Calculations on Cu$_2$MnI$_4$ (Fmm2) with r²SCAN yield a volume of 32 Å³/atom.
With r²SCAN, we obtain for stannite Cu$_2$CdSiTe$_4$ ((110) plane strained biaxially by +1.2%) a volume of 28 Å³/atom.
Calculations on La$_3$AsS$_3$ (P2$_1$/m) (uniaxial strain ε = +0.8% along [001]) with MACE-MPA-0+D3(BJ) (machine-learned potential) yield a volume of 28 Å³/atom.
With r²SCAN, we obtain for Ga3AlBSb5 (R3m) a volume of 27 Å³/atom.
Calculations on HfMoS$_2$Te$_2$ (P$\bar{6}$m2) with BEEF-vdW yield a volume of 25 Å³/atom.
Calculations on Na$_2$Ga$_2$S$_3$Se (R3m) with rev-vdW-DF2 yield a volume of 26 Å³/atom.
Calculations on C$_{22}$H$_{14}$ (P$\bar{1}$) (pressure: 2 GPa) with r2SCAN+D4 yield a volume of 8 Å³/atom. Measurements on C22H14 (P-1) at ambient pressure find a volume of 9.94 Å³/atom (200 K, diffraction).
Calculations on BaMnOsO$_6$ (P312) (ferromagnetic alignment) with TM yield a volume of 14 Å³/atom.
With MACE-MPA-0 (machine-learned potential), we obtain for CoSn2 (I4/mcm) (-0.75% uniaxial strain along [001]) a volume of 18 Å³/atom. Experimentally, unstrained CoSn2 (I4/mcm) has a volume of 18.42 Å³/atom (diffraction).
Calculations on FeSbO$_4$ (I4$_1$md) with CHGNet 0.3.0 (machine-learned potential) yield a volume of 12 Å³/atom.
Calculations on LaPt$_4$In (Cmmm) with PET-OMat-S (machine-learned potential) yield a volume of 20 Å³/atom.
Calculations on CO$_2$ (Pbcn) (pressure: 4.5 GPa) with DFT-LDA yield a volume of 10 Å³/atom. In experiments on CO2 (Pa-3) at ambient pressure, the volume is 14.82 Å³/atom (150 K, diffraction).